Computed values

MACE-MPA-0 (machine-learned potential) run on SrCaY2Au4Zn4 (C2/m), biaxial ε_∥ = +2.4%, (001) plane (remark: without LO-TO splitting) finished: top optical phonon = 156 cm⁻¹
DFT (r2SCAN) run on In4SnSb (P4/mmm) finished: energy of formation = 0.08 eV per atom
PET-OMAD-S (machine-learned potential) run on GaO (Immm), at 2 GPa finished: volume = 13.2 Å³ per atom
DFT (r2SCAN) run on ScInGa2N4 (R-3m), biaxial ε_∥ = -2.4%, (0001) plane finished: energy relative to the unstrained cell = 21.04 meV/atom, mean in-plane stress, positive in tension = -13.40 GPa
DFT (PBEsol) run on YLu2TaO7 (Cmcm) finished: hole mass (harmonic mean over directions) = 1.607 m_e, shear modulus (Hill average) = 98.16 GPa, Young's modulus (Hill average) = 248.7 GPa, Poisson's ratio (Hill average) = 0.267, longitudinal speed of sound in a polycrystal = 5.930 km/s, transverse speed of sound in a polycrystal = 3.345 km/s
DFT (r2SCAN) run on Al3PAsSb (C2221), 1.5 GPa finished: lowest optical phonon at the zone centre (negative if imaginary) = 80.17 cm⁻¹, mean lattice thermal conductivity at 300 K = 34.99 W/(m K), mean lattice thermal conductivity at 300 K with a single isotope of each element = 35.48 W/(m K)
TASK run on Ba2AlAsO6 (Fm-3m) (remark: doubtful) finished: hole mass (harmonic mean over directions) = 1.085 m_e
PBEsol+DMFT run on Cu2CoBr4 (I-42m) finished: largest lasting moment of a d shell in the paramagnet = 2.903 μB, largest instantaneous moment of a d shell = 2.923 μB
optPBE-vdW run on CsCl-type RhAl, biaxial ε_∥ = -2%, (111) plane finished: density of states within about 0.2 eV of the Fermi level = 0.317 states/eV per atom, mean Fermi velocity = 5.177 10⁵ m/s, energy relative to the unstrained cell = 12.66 meV/atom, mean in-plane stress, positive in tension = -7.583 GPa
PET-MAD-S 1.6 (machine-learned potential) run on ZrIr5P (P4/mmm) finished: elastic constant C44 = 98.57 GPa, Poisson's ratio (Hill average) = 0.279, longitudinal speed of sound in a polycrystal = 4.976 km/s, transverse speed of sound in a polycrystal = 2.757 km/s, elastic Debye temperature = 369.9 K
PET-OMAD-S (machine-learned potential) run on Sc3InAlN5 (R3m) (remark: without LO-TO splitting) finished: top optical phonon = 675 cm⁻¹
DFT (PBEsol) run on Al2Sc2Zr (I4/mmm) finished: bulk modulus = 78 GPa
AM05 run on IrGe (Pnma) finished: volume = 15.4 Å³ per atom [experiment: volume 15.37 Å³/atom (diffraction)]
DFT (PBEsol) run on Mg3Cd2HgS6 (P3m1) finished: hole mass (harmonic mean over directions) = 0.425 m_e, shear modulus (Hill average) = 17.01 GPa, Young's modulus (Hill average) = 46.55 GPa, elastic constant C11 = 83.76 GPa, elastic constant C12 = 50.87 GPa
HSE12s run on ScPt2Cu (I4/mmm) finished: volume = 15.3 Å³ per atom
hybrid DFT (HSE06) run on SrBaAgBi (F-43m) finished: computed smallest direct gap = 0.672 eV